First-principles data

When ZrTiSi2 in Pmm2 (at 10 GPa) is calculated with DFT-r2SCAN, the D(E) averaged from about 0.2 eV below to about 0.2 eV above EF is 0.452 states/eV per atom.
We ran DFT-PBEsol on TiAl2NbCo8 in P3m1 and found that its average volume per atom is 12 Å^3/atom.
When monoclinic CoPtNi2Si4 in No. 6 (uniaxial [100] strain of +1.6%, laterally clamped) is calculated with DFT-PBE, the average nearest-neighbor distance ⟨dNN⟩ is 2.323 angstrom, the distance from platinum to the closest atom in its first coordination shell is 2.381 angstrom and the first-shell Pt bond distance (max.) is 2.822 angstrom.
When a freestanding sheet of InSe is calculated with DFT-HSE06, the CBM depth below vacuum is 4.2 eV.
We ran PBE0@PBE on trigonal ordered Al0.5Ga0.5N in No. 156 (uniaxial [1-100] strain of -1.5%, laterally clamped) and found that its calculated lowest direct bandgap is 4.691 eV.
We ran DFT-PBEsol on L10 CuNi in No. 123 and found that its lowest Γ-point phonon frequency excluding acoustic modes (imaginary reported as negative) is 199.8 cm-1.
We ran DFT-PBEsol on tetragonal NaMnSb in No. 129 (ε_[110] = +1%, uniaxial) and found that its magnetic moment is 0.0 μB per atom.
In the lab, unstrained Cu3Sn (Pmmn) shows a volume of 14.05 Å³/atom (diffraction). We ran DFT-r2SCAN on epsilon-Cu3Sn in No. 59 (biaxially strained by +3.6% in the (001) plane) and found that its average volume per atom is 14 Å^3/atom.